calcite-type GaBO3 (R-3c), Si substituting for B, 1 in 8 by r²SCAN => a-axis lattice constant 4.607 Å, c 14.46 Å, avg. dopant–NN distance (3 neighbors) 1.669 Å, per-atom volume change ΔV/V_0 3.415 %
SnGe₅Se₂Te₄ (#8) by r2SCAN+rVV10 (remark: doubtful: it includes the strain energy of another functional's geometry) => formation energy -0.10 eV/atom
beta-MoSi₂ (#180), Liᵢ⁰, 27-atom supercell, Si-rich conditions by GGA-PBE => E_form 4.52 eV
V2CN (P4/mmm), B substituting for C, 12.5% B by GGA-PBE => N(E) within ~0.4 eV of E_F 0.674 states/eV per atom
zinc-blende InP (F-43m), neutral In vacancy, 32-atom cell, In-rich by MACE-MPA-0 (machine-learned potential) => E_form 2.68 eV
ordered Sc₀.₅In₀.₅N (#156) by GGA-PBEsol => a-axis lattice constant 3.242 Å, c 15.66 Å
WSSe (#164), ultrathin sheet, 2-layer stack by PBE+D3(BJ) => calculated E_gap 1.06 eV; vs expt.: WSSe (P3m1): optical gap 1.84 eV (film, 1 layer, photoluminescence band centre)
TiNb₂N₃ (#11), Hf_{Ti}, sublattice concentration 1/4 by r²SCAN (remark: doubtful) => ΔE_sub 0.08 eV
HfZrSi₂O₈ (#119), V_{Si}⁰ (site 2 of 2), 36-atom supercell by GGA-PBE => calculated widest gap in the density of states around E_F 3.754 eV, calculated ε(lowest unoccupied) − ε(highest occupied) 0.000 eV
Ga2AlAs3 (P3m1), Fe substituting for Ga (site 1 of 2), 1 in 8 by DFT-LDA (remark: doubtful: the moment doesn't fit the electron count, so bands are partly filled on this k-mesh) => total spin magnetic moment of the cell 3.451 μ_B, maximum local spin moment 2.749 μ_B
C (#141), Ga_{C}, -1% biaxial strain in the (001) plane, 1/32 doping by RPBE (remark: doubtful: it includes the strain energy of another functional's geometry) => ΔE_sub 8.99 eV
W3S5Te (Cm) by revPBE => m_h* (harmonic average over directions) 0.759 mₑ
(0001) Ag₃Cd surface (#194), 4.8 Å thick by RPBE => calculated E_gap 0.00 eV
(100) HfTiCSi surface (#31), 7.6 Å thick by GGA-PBEsol => average nearest-neighbor distance 2.117 Å, film thickness measured between the outermost atomic centers 5.896 Å, shortest interatomic distance 1.930 Å
Pt2Mo-type MoNi2 (Immm) by GGA-PBEsol => a-axis lattice constant 2.591 Å, b-axis lattice constant 3.614 Å, c 7.620 Å, D_calc 9.929 g/cm^3, average nearest-neighbor distance 2.521 Å, shortest interatomic distance 2.521 Å
(110) B2 PdCu surface (#221), 18.8 Å thick by GGA-PBEsol => surface formation energy 1.75 J/m²
ZrVZn (#74) by DFT-LDA (remark: doubtful: it includes the strain energy of another functional's geometry) => formation energy -0.09 eV/atom
2H-GaSb, Ge_{Ga}, 5.56% Ge doping by DFT-LDA => calculated ε(lowest unoccupied) − ε(highest occupied) 0.000 eV
(11-20) Al₃P₂As surface (#156), 9.8 Å thick by HSE => calculated lowest direct band-gap energy E_dir 1.716 eV
ordered TaAs₀.₅P₀.₅ (#44), Liᵢ⁰, 36 atoms per supercell, pure elements as reference by PET-MAD-S 1.6 (machine-learned potential) => E_form 1.17 eV
(100) ordered Sn₀.₅Ge₀.₅O₂ surface (#65), 6.5 Å thick by GGA-PBEsol => E_vac − E_CBM 7.02 eV
ordered Ge₀.₅Si₀.₅O₂ (#65), Ge_{Si}⁰, 24-atom supercell at -1.5% (001) epitaxial strain ({001} in tetragonal indexing), pure-element chemical potentials by r²SCAN (remark: doubtful: it includes the strain energy of another functional's geometry) => E_form 3.24 eV
Zn₂SO (#115) by BLYP (remark: doubtful: the differences between the cells may be largely numerical noise or rounding) => Hill shear modulus 32.10 GPa, isotropic Young's modulus in the Voigt–Reuss–Hill (VRH) scheme 85.40 GPa
β-HGaO₂, Sn_{Ga}, sublattice concentration 1/8 by DFT-LDA (remark: doubtful: it includes the strain energy of another functional's geometry) => ΔE_sub 3.00 eV
BiSb5Se3Te6 (Cm), sheet, 2 layers by r²SCAN (remark: doubtful) => E_vac − E_CBM 4.37 eV
(001) body-centered cubic Mo surface, 9.4 Å thick by GGA-PBE => calculated E_gap 0.00 eV; vs expt.: bulk Mo (Im-3m): band gap 0 eV (a metal, no gap)
Mg₃MnZn₂O₆ (#156) by GGA-PBEsol (remark: not the ground state) => N(E) within ~0.4 eV of E_F 0.044 states/eV per atom, spin polarisation near the Fermi level 61.33 %, maximum local spin moment 3.813 μ_B
In₃AsSb₂ (#119) by LAK => calculated lowest direct band-gap energy E_dir 0.269 eV
Ru2PtNi (P4mm), (110) surface, 7.6 Å film by r²SCAN => E_vac − E_F 5.11 eV
GaAlAsSb (R3m), Pb substituting for Al, 1 in 7 by GGA-PBE => ΔE_sub 1.23 eV
WSnSe₄ (#187) by rev-vdW-DF2 => a-axis lattice constant 3.518 Å, c 12.96 Å
TiNiSi₂, thin film exposing the (100) face, thickness ≈ 8 Å, indices referred to the ordered cell, Hf substituted for the outermost Ti by RPBE => E_vac − E_F 3.96 eV